Computed values

[r²SCAN] InC in Fm-3m, neutral C vacancy, 32-atom cell, In-rich: formation energy = -0.73 eV
[PW91] Li-Ag-Sn compound Li2AgSn in F-43m, no. 216, substitutional magnesium on the silver site, 1 out of 8 (remark: doubtful: it includes the strain energy of another functional's geometry): substitution energy = 0.01 eV
[HSE06@PBE] ordered W0.5Mo0.5Se2 in P-6m2, no. 187: calculated widest gap near the Fermi level = 1.361 eV, calculated gap between filled and empty levels = 1.361 eV [expt.: W0.5Mo0.5Se2 (monolayer, P63/mmc): optical gap = 1.65 eV (monolayer, 12 K, photoluminescence)]
[LDA] FeB-type MnB in Pnma, no. 62, (001)-oriented surface, 6.2 Å thick layer: density of states within about 0.2 eV of the Fermi level = 0.795 states/eV per atom, spin polarisation near the Fermi level = 19.76 %, largest spin moment on one atom = 2.896 μB
[HSE03] thallium lead iodide (TlPbI3) in Cmcm, no. 63, (110)-oriented surface, 8.7 Å thick layer: ionization potential = 6.38 eV
[PBE0] lead calcium zirconium oxide (PbCaZr2O6) in I-42m, no. 121: calculated band gap = 5.36 eV
[LDA] titanium tantalum niobium carbide (TiTaNbC3) in Cm, no. 8, neutral niobium-site vacancy, +0.75% biaxial strain in the (10-10) plane, 24-atom supercell: mean outward shift of the defect site's first shell of neighbours = 0.042 Å, largest shift of a host atom = 0.060 Å
[WC] Cd2SSe in R-3m: density of states within about 0.4 eV of the Fermi level = 0.124 states/eV per atom
[PBE] Fe-Ni compound FeNi4 in C2/m, no. 12, substitutional platinum on the nickel site, 1 out of 24: lattice constant a = 7.950 Å, lattice constant b = 3.562 Å, lattice constant c = 5.619 Å, mean distance from the doped site to its 12 nearest neighbours = 2.565 Å, change in volume per atom = 1.730 %
[PBEsol] Ge1 In1 Sc1 Se4 in I-4m2, no. 119: density of states within about 0.4 eV of the Fermi level = 0.232 states/eV per atom
[r²SCAN] rock-salt LiCl in Fm-3m, no. 225, (110)-oriented surface, 7.2 Å thick layer: ionization potential = 7.12 eV
[PET-OMat-S (machine-learned potential)] cubic SrTiO3 in Pm-3m, no. 221: longitudinal speed of sound in a polycrystal = 7.925 km/s, transverse speed of sound in a polycrystal = 4.650 km/s, elastic Debye temperature = 665.6 K [expt.: longitudinal speed of sound = 8.029 km/s (perovskite, cubic, 298 K, Hill average of single-crystal constants, ultrasonic pulse), transverse speed of sound = 4.778 km/s (perovskite, cubic, 298 K, Hill average of single-crystal constants, ultrasonic pulse), Debye temperature = 490 K]
[PBEsol] indium gallium aluminum oxide (InGa2AlO6) in Cm, no. 8, neutral oxygen-site vacancy (next to 2 Ga and 1 In), 30-atom cell, chemical potentials of the pure elements: formation energy = 3.01 eV
[PBEsol] cesium sodium aluminum chloride (Cs2NaAlCl6) in Fm-3m, no. 225, neutral chlorine-site vacancy, supercell of 30 atoms: net spin moment of the cell = 1.001 μB, largest spin moment on one atom = 0.158 μB
[PBEsol] tantalum vanadium carbide (TaVC) in P-3m1, no. 164: density of states within about 0.4 eV of the Fermi level = 0.474 states/eV per atom
[PBEsol+D3(BJ)] 6H-CdI2 in P3m1, no. 156, two-dimensional (2D) nanosheet, 2L: electron affinity = 3.93 eV
[PBEsol] In1 Sb1 Se2 Te1, two-dimensional (2D) nanosheet (remark: doubtful): electron affinity = 4.12 eV
[PBE] zinc-blende Si0.5Ge0.5: volume = 21.9 Å³/atom
[PBEsol] GdC2 in I4/mmm (remark: not the ground state): density of states within about 0.2 eV of the Fermi level = 0.337 states/eV per atom, mean Fermi velocity = 6.799 10⁵ m/s, spin polarisation near the Fermi level = -29.72 %, largest spin moment on one atom = 6.736 μB
[HSE06] β-NaS, (11-20)-oriented surface, 11.1 Å thick layer: calculated band gap = 2.37 eV
[PBEsol] zirconium silicide (ZrSi) in P63/mmc, no. 194 (remark: doubtful): density of states within about 0.2 eV of the Fermi level = 0.377 states/eV per atom
[r2SCAN+SOC] Hf-Pd-Bi compound HfPdBi in I4mm, no. 107, (110)-oriented surface, 14.3 Å thick layer: density of states within about 0.2 eV of the Fermi level = 0.648 states/eV per atom
[rev-vdW-DF2] vulcanite CuTe in Pmmn, no. 59: density of states within about 0.2 eV of the Fermi level = 0.361 states/eV per atom, mean Fermi velocity = 7.096 10⁵ m/s
[PBEsol] MgHg2 in I4/mmm: density of states within about 0.2 eV of the Fermi level = 0.283 states/eV per atom, mean Fermi velocity = 10.28 10⁵ m/s
[PBE0@PBE] indium aluminum gallium oxide (InAl2GaO6) in Cm, no. 8: calculated band gap = 5.33 eV
[PBE] Fe-Pt-Pd compound Fe4Pt3Pd in Cmmm, no. 65, substitutional nickel on the platinum site (next to 8 Fe, 2 Pd and 2 Pt), 8.33% Ni doping: density of states within about 0.4 eV of the Fermi level = 0.766 states/eV per atom, spin polarisation near the Fermi level = -47.07 %, net spin moment of the cell = 52.71 μB, largest spin moment on one atom = 2.940 μB
[PBEsol] ordered PdAs1.5P0.5 in P1, no. 1: energy of mixing from PdAs2 and PdP2 in the C2/c structure = 17.98 meV/atom
[r2SCAN+rVV10] wurtzite CdO in P63mc, (11-20) surface, 3.6 Å film (remark: doubtful: it includes the strain energy of another functional's geometry): surface energy = 0.83 J/m2 [expt.: CdO (Fm-3m): mean surface energy = 0.5 J/m² (rough surface enthalpy from heat of dissolution of powder, heat of solution calorimetry)]
[PBEsol] In3As2Sb in I-4m2, (100) surface, 4.4 Å film: electron affinity = 3.79 eV
[PBEsol] ordered Ge0.75Si0.25 in P3m1, no. 156: formation energy = 0.03 eV/atom
[PBE+D3(BJ)] niobium tungsten telluride (NbW3Te8) in Pm, no. 6, substitutional vanadium on the niobium site, 1 out of 4: lattice constant a = 6.346 Å, lattice constant b = 3.499 Å, lattice constant c = 13.27 Å, mean distance from the doped site to its 8 nearest neighbours = 2.753 Å, change in volume per atom = -0.560 %
[MACE-MPA-0 (machine-learned potential)] B2 Be1 Mg2 O6 in Pnn2, no. 34: volume = 8.7 Å³/atom